| Formula | Symmetry | System | Theory | Remark | Result | experiment |
|---|---|---|---|---|---|---|
| RbAgSb2S4 | C2 | - | GGA-PBEsol | - | hole effective mass mh* harmonically averaged over directions 0.516 m_0 | - |
| Ca2Au | Cmce | - | HISS | - | theoretical band gap Eg 0.00 eV | - |
| AlSBr | Pmn2_1 | - | rVV10 | - | E_f -1.32 eV/atom | - |
| Si4C3Ge | P-43m | +0.5% biaxial strain in the (001) plane | r2SCAN meta-GGA | - | density of states N(E) averaged over approximately EF ± 0.2 eV 0.108 states/eV per atom; ΔE vs. the undeformed cell 0.595 meV/atom; ⟨σ∥⟩ (tension positive) 1.610 GPa | - |
| KAgCu2Br4 | I222 | - | GGA-PBEsol | - | theoretical band gap Eg 1.62 eV | - |
| HfZrTi2As2 | I4mm | - | DFT-LDA | - | cell volume per atom 16.7 Å³ per atom | - |
| Cu2STe | P-4m2 | - | r²SCAN-L | - | cell volume per atom 21.0 Å³ per atom | - |
| BaPbCu4O6 | C2/m | - | GGA-PBEsol | - | bulk modulus B 102 GPa | - |
| BaMgO2 | P4/nmm | - | HSE06 hybrid DFT | - | theoretical band gap Eg 4.20 eV | - |
| Cd2HfO4 | C2/m | +2.25% (001) biaxial strain | DD-RSH-CAM | - | theoretical band gap Eg 4.28 eV | - |
| FeC2N2S2 | C2/m | [100] axis strained uniaxially by -0.75% | r²SCAN+rVV10 | not the ground state | cell volume per atom 16.4 Å³ per atom | unstrained FeC2N2S2 (C2/m): volume 16.92 Å³/atom (10 K, diffraction) |
| CaAgP | P63/mmc | - | SCAN+rVV10 | - | E_f -0.85 eV/atom | - |
| InGaAl3N5 | R3m | +3% biaxial strain in the (0001) plane, other dimensions held | HSE06 hybrid DFT | - | theoretical band gap Eg 2.39 eV | - |
| ScHfMo4 | F-43m | - | HSE06 hybrid DFT | - | cell volume per atom 17.8 Å³ per atom | - |
| Mo4SnGeC2 | P-6m2 | on the lattice of Mo4AlGeC2 | r2SCAN meta-GGA | - | density of states N(E) averaged over approximately EF ± 0.2 eV 0.537 states/eV per atom | - |
| WF3 | C2/m | +1.6% (001) biaxial strain | r²SCAN+rVV10 | - | ΔE vs. the undeformed cell 6.579 meV/atom; ⟨σ∥⟩ (tension positive) 5.490 GPa | - |